{"formula": "ordered HfSi0.75Ge0.25", "sg": "P2/m", "xc": "PBE", "E_form [eV atom⁻¹]": -0.5}
{"formula": "Cd2 Mg1 Te4 Zn1", "sg": "Pm", "case": "under 4.5 GPa pressure", "xc": "r²SCAN", "cell length a [Å]": 7.636, "b [Å]": 4.401, "c [Å]": 7.659, "calculated density [g/cm3]": 5.647, "mean distance to the closest neighbouring atom [Å]": 2.658, "minimum first-shell coordination distance d_min of Zn [Å]": 2.592}
{"formula": "cubic aluminium arsenide", "case": "[001]–[110] shear strain: +3%", "experiment": "unstrained AlAs (zinc blende, F-43m): electron mass 0.71 m_e (density-of-states)", "xc": "mBJ", "remark": "doubtful", "average electron effective mass [m0]": 0.36}
{"formula": "Ag2 I1 P1 Pb1", "sg": "P3m1", "xc": "rev-vdW-DF2", "E_form [eV atom⁻¹]": -0.1}
{"formula": "Bi2 Cd1 S6 Sn1", "case": "ultrathin sheet", "xc": "optB88-vdW", "remark": "doubtful", "VBM depth below vacuum [eV]": 6.7}
{"formula": "CaHgAsI", "sg": "Pmm2", "xc": "PBE", "remark": "doubtful: it includes the strain energy of another functional's geometry", "E_form [eV atom⁻¹]": -0.7}
{"formula": "ordered CdSe0.5Te0.5", "sg": "P3m1", "xc": "r²SCAN+rVV10", "remark": "doubtful: it includes the strain energy of another functional's geometry", "energy per atom referenced to the R3m structure [meV atom⁻¹]": 1.47}
{"formula": "ferroelectric lithium metaniobate", "experiment": "bulk modulus 114.9 GPa (trigonal, single crystal, 293 K, Hill average of single-crystal constants, adiabatic, resonance)", "xc": "PBE", "bulk elastic modulus [GPa]": 105}
{"formula": "NaEuHfWO6", "sg": "F-43m", "xc": "PBEsol+U", "net magnetization [μB per atom]": 0.7}
{"formula": "Ge2 P2 Te1", "case": "ultrathin sheet, in-plane strain: +2.4%, biaxial", "xc": "PBEsol", "N(E) within ~0.2 eV of E_F [states/eV per atom]": 0.392, "strain energy [meV atom⁻¹]": 12.64, "mean in-plane 2D stress (positive = tensile) [N/m]": 3.654}
{"formula": "Cd2 S3 Se1 Zn2", "sg": "P3m1", "xc": "PBEsol", "directional harmonic mean hole mass ⟨1/m_h*⟩⁻¹ [m0]": 0.324}
{"formula": "ordered GaSe0.25S0.75", "sg": "P3m1", "case": "under biaxial strain of -0.8% in the (0001) plane", "xc": "GW (G₀W₀@PBE)", "calculated E_g^dir [eV]": 2.653}
{"formula": "nickel hexathiohypodiphosphate", "sg": "C2/m", "case": "ε = +3.6% along [010], all other strain components zero", "experiment": "unstrained NiPS3 (monoclinic, C2/m): band gap 1.6 eV (approximate)", "xc": "LDA", "remark": "not the ground state", "calculated VBM–CBM gap [eV]": 0.0}
{"formula": "Pb1 S4 Zn3", "sg": "P3m1", "xc": "r²SCAN", "directional harmonic mean hole mass ⟨1/m_h*⟩⁻¹ [m0]": 0.575}
{"formula": "Au3 Pd1 Sn2", "sg": "C2/m", "xc": "PBE", "minimum first-shell coordination distance d_min of Pd [Å]": 2.783, "longest Pd–X distance (X = first-shell neighbor) [Å]": 3.469}
{"formula": "moschelite (HgI)", "sg": "I4/mmm", "case": "at 1 GPa", "xc": "LDA", "average electron effective mass [m0]": 0.17}
{"formula": "Al2 Ga1 O6 Sc1", "sg": "R3", "case": "ε_[0001] = +1.5%, uniaxial", "xc": "PW91", "calculated E_g^dir [eV]": 4.813}
{"formula": "Te8 Ti1 W1", "sg": "P422", "case": "under biaxial strain of +1.2% in the (001) plane", "xc": "MACE-MPA-0 (machine-learned potential)", "mean atomic volume [A^3/atom]": 30}
{"formula": "magnesium orthogermanate", "sg": "P-3m1", "case": "under biaxial strain of -1% in the (0001) plane", "xc": "PBE", "average electron effective mass [m0]": 0.38}
{"formula": "Co2 Ni1 Pt1 Si4", "sg": "Pm", "xc": "r²SCAN", "mean atomic volume [A^3/atom]": 12}
{"formula": "ordered Ta1.5Nb0.5Se5", "sg": "P4mm", "xc": "optB88-vdW", "calculated VBM–CBM gap [eV]": 0.0}
{"formula": "boron nitride", "sg": "P-6m2", "case": "under 1.5 GPa pressure", "experiment": "BN (hexagonal layered, P63/mmc): smallest direct gap 6.36 eV (film, 300 K, photocurrent excitation spectroscopy)", "xc": "HSE06@PBE", "calculated E_g^dir [eV]": 5.740}
{"formula": "Cl6 Mn1 Nb1", "sg": "P-31m", "xc": "rev-vdW-DF2", "mean atomic volume [A^3/atom]": 24}
{"formula": "beta-Pb3P2O8", "sg": "R-3m", "case": "under biaxial strain of +3% in the (11-20) plane", "xc": "rev-vdW-DF2", "strain energy [meV atom⁻¹]": 4.222, "average in-plane normal stress (+ tensile, − compressive) [GPa]": 1.758}
{"formula": "As1 Mn1 Na1", "sg": "P4/nmm", "xc": "LDA+U", "net magnetization [μB per atom]": 0.0}
{"formula": "Al3 Ir1", "sg": "C2/m", "xc": "LDA", "N(E) within ~0.2 eV of E_F [states/eV per atom]": 0.309}
{"formula": "Ir2 Ni1 Pt1 Si4", "sg": "Pm", "xc": "PBE", "N(E) within ~0.2 eV of E_F [states/eV per atom]": 0.182}
{"formula": "MnFePd3Ni3", "sg": "Pmm2", "xc": "PBEsol", "E_form [eV atom⁻¹]": -0.1}
{"formula": "rock-salt vanadium(III) nitride", "xc": "revPBE", "mean Fermi velocity ⟨v_F⟩ [10⁵ m/s]": 4.312}
{"formula": "Bi6 Se1 Te5", "sg": "P3m1", "case": "ε_[1-100] = -1%, uniaxial", "xc": "LDA", "strain energy [meV atom⁻¹]": 0.562, "σ (uniaxial, tension positive) [GPa]": -0.552}
{"formula": "C11b niobium disilicide", "case": "under biaxial strain of -0.5% in the (001) plane", "xc": "LDA", "remark": "without LO-TO splitting", "ω_max(Γ) [cm⁻¹]": 332}
{"formula": "Fe2NiB3", "sg": "Cmcm", "case": "-3% biaxial strain in the (001) plane", "xc": "PBE", "cell length a [Å]": 2.780, "b [Å]": 7.091, "c [Å]": 9.385, "calculated density [g/cm3]": 7.283, "mean distance to the closest neighbouring atom [Å]": 1.942, "minimum first-shell coordination distance d_min of B [Å]": 1.821}